Computed values

C4CrMo2W (Cm) was studied in DFT-PBEsol, where its near-Fermi-level density of states (DOS, window half-width ≈ 0.4 eV) equals 0.255 states/eV per atom and its relative energy vs. Amm2 ordering equals -1.882 meV atom⁻¹.

BaNb5O8 (P4/m) (+1.5% equibiaxial strain in (001), other strain components zero) was studied in DFT-r2SCAN, where its near-Fermi-level density of states (DOS, window half-width ≈ 0.4 eV) equals 0.170 states/eV per atom, its strain energy equals 7.542 meV atom⁻¹ and its mean biaxial stress (tension positive) equals 5.881 GPa.

Within DFT-r2SCAN, AlNi9Sn2 (P4/mmm) (remark: doubtful: a missing or small moment may come from starting with too little spin, or none) is found to have a near-Fermi-level density of states (DOS, window half-width ≈ 0.4 eV) of 0.868 states/eV per atom.

In9Ir2Sr (P6/mmm) was studied in DFT-PBEsol, where its near-Fermi-level density of states (DOS, window half-width ≈ 0.4 eV) equals 0.309 states/eV per atom.

Within r2SCAN+D3(BJ), CTe2 (Ibam) (at a pressure of 6 GPa) is found to have a near-Fermi-level density of states (DOS, window half-width ≈ 0.4 eV) of 0.348 states/eV per atom.

Al2CNTi4 (P-31m) (at a pressure of 15 GPa) was studied in DFT-r2SCAN, where its near-Fermi-level density of states (DOS, window half-width ≈ 0.4 eV) equals 0.389 states/eV per atom.

HfNb3Pt8 (Immm) was studied in DFT-PBEsol, where its near-Fermi-level density of states (DOS, window half-width ≈ 0.4 eV) equals 0.416 states/eV per atom, its Voigt–Reuss–Hill shear modulus equals 77.13 GPa, its E_VRH equals 209.8 GPa, its ν (Hill average) equals 0.360, its polycrystalline longitudinal elastic wave velocity v_l equals 4.521 km/s and its shear sound speed (polycrystalline) equals 2.114 km/s.

TaAl2 (Pnma) was studied in DFT-HSE06, where its near-Fermi-level density of states (DOS, window half-width ≈ 0.4 eV) equals 0.307 states/eV per atom and its total energy with respect to the P6422 structure equals -245.7 meV atom⁻¹.

Ge4IrNi4PdSi2 (I4mm) (under biaxial strain of +2.4% in the (100) plane) was studied in DFT-PBEsol, where its near-Fermi-level density of states (DOS, window half-width ≈ 0.4 eV) equals 0.494 states/eV per atom, its strain energy equals 12.38 meV atom⁻¹ and its mean biaxial stress (tension positive) equals 5.892 GPa.

Within HSE12s, Ni2ScY5Zn4 (C2/m) (+3% equibiaxial strain in (001), other strain components zero) is found to have a near-Fermi-level density of states (DOS, window half-width ≈ 0.4 eV) of 0.573 states/eV per atom, a strain energy of 17.58 meV atom⁻¹ and a mean biaxial stress (tension positive) of 4.150 GPa.

Within DFT-PBEsol, FeNaP2Ru (F222) (F222 atomic arrangement) (remark: doubtful: it relaxed to a cell whose proportions differ from the given one's by over 8%) is found to have a near-Fermi-level density of states (DOS, window half-width ≈ 0.4 eV) of 0.527 states/eV per atom and a relative energy vs. I-4m2 ordering of -11.54 meV atom⁻¹.

Within DFT (LDA), Ni3Ti-type Pt3Ti is found to have a near-Fermi-level density of states (DOS, window half-width ≈ 0.4 eV) of 0.605 states/eV per atom.

CaCoNiSi2 (I-4m2) was studied in TASK, where its near-Fermi-level density of states (DOS, window half-width ≈ 0.4 eV) equals 0.591 states/eV per atom.

MgPd4Zn2Ga (Cmmm) was studied in BEEF-vdW, where its near-Fermi-level density of states (DOS, window half-width ≈ 0.4 eV) equals 0.320 states/eV per atom.

Within DFT (LDA), Ru11Si5 (Pm-3m) is found to have a near-Fermi-level density of states (DOS, window half-width ≈ 0.4 eV) of 0.978 states/eV per atom and a max. atomic spin moment m_s of 0.000 μB.

Within TM, Hf2TiMo9 (Immm) is found to have a near-Fermi-level density of states (DOS, window half-width ≈ 0.4 eV) of 0.683 states/eV per atom.

Co3Mn8Nb (P3m1) was studied in vdW-DF-C09, where its near-Fermi-level density of states (DOS, window half-width ≈ 0.4 eV) equals 1.322 states/eV per atom, its spin polarization near the Fermi level equals 5.50 % and its max. atomic spin moment m_s equals 1.195 μB.

In9Ir2La (P6/mmm) was studied in DFT-HSE06, where its near-Fermi-level density of states (DOS, window half-width ≈ 0.4 eV) equals 0.299 states/eV per atom.

Within rVV10, FeO6Pb2Sn (R-3) (R-3-type order, 0% pairs of dissimilar atoms) is found to have a near-Fermi-level density of states (DOS, window half-width ≈ 0.4 eV) of 0.262 states/eV per atom, a spin polarization near the Fermi level of -91.80 % and a max. atomic spin moment m_s of 1.603 μB.

Within DFT-HSE06, AuCu3-type LaPd3 is found to have a near-Fermi-level density of states (DOS, window half-width ≈ 0.4 eV) of 0.197 states/eV per atom.

Within rev-vdW-DF2, PtSSe (P3m1) (-0.5% uniaxial strain along [11-20]) is found to have a near-Fermi-level density of states (DOS, window half-width ≈ 0.4 eV) of 0.259 states/eV per atom, a strain energy of 0.173 meV atom⁻¹ and a stress along the uniaxial loading direction (positive for tension) of -0.639 GPa.

Within DFT-PBEsol, CGe6Si6Sn (Cm) is found to have a near-Fermi-level density of states (DOS, window half-width ≈ 0.4 eV) of 0.088 states/eV per atom.

FeO4V (C2/m) was studied in AM05 (remark: not the ground state), where its near-Fermi-level density of states (DOS, window half-width ≈ 0.4 eV) equals 0.462 states/eV per atom, its spin polarization near the Fermi level equals -43.74 % and its max. atomic spin moment m_s equals 3.698 μB. Experimentally, FeO4V (P-1) has an ordered moment of 4.51 μB (for Fe, the largest of three sites, along the ellipse's major axis, at 2 K, by neutron diffraction).

Sc2RuAu (Fm-3m) was studied in DFT-PBEsol, where its near-Fermi-level density of states (DOS, window half-width ≈ 0.4 eV) equals 0.558 states/eV per atom.

Within DFT-PBEsol, FeGa6Zn6 (C2/m) is found to have a near-Fermi-level density of states (DOS, window half-width ≈ 0.4 eV) of 0.442 states/eV per atom, a spin polarization near the Fermi level of -16.22 % and a max. atomic spin moment m_s of 0.738 μB.

Within DFT-PBEsol, Ga6GePd8Sn (R3) (under biaxial strain of +1% in the (0001) plane) is found to have a near-Fermi-level density of states (DOS, window half-width ≈ 0.4 eV) of 0.218 states/eV per atom, a strain energy of 1.952 meV atom⁻¹ and a mean biaxial stress (tension positive) of 2.101 GPa.

Pt2S10Sn2V (P-3m1) (using the VSn2Pt2Se10 cell parameters) was studied in rev-vdW-DF2, where its near-Fermi-level density of states (DOS, window half-width ≈ 0.4 eV) equals 0.286 states/eV per atom, its spin polarization near the Fermi level equals 64.85 % and its max. atomic spin moment m_s equals 1.390 μB.

Within r2SCAN+rVV10, As8Ga3In5 (C2/m) (remark: doubtful) is found to have a near-Fermi-level density of states (DOS, window half-width ≈ 0.4 eV) of 0.458 states/eV per atom.

Within DFT-r2SCAN, CaCu2O3 (Pmmn) (+1% biaxial strain in the (001) plane) is found to have a near-Fermi-level density of states (DOS, window half-width ≈ 0.4 eV) of 0.283 states/eV per atom, a strain energy of 1.535 meV atom⁻¹ and a mean biaxial stress (tension positive) of 1.954 GPa.

Within TPSS, NbS3Se5W3 (P3m1) is found to have a near-Fermi-level density of states (DOS, window half-width ≈ 0.4 eV) of 0.232 states/eV per atom.

Within r2SCAN+SOC, BCaCuNi3 (P6/mmm) is found to have a near-Fermi-level density of states (DOS, window half-width ≈ 0.4 eV) of 0.355 states/eV per atom.

Within DFT (LDA), Ge4N3P5 (R3) (using the Sn4P5N3 cell parameters) is found to have a near-Fermi-level density of states (DOS, window half-width ≈ 0.4 eV) of 0.314 states/eV per atom.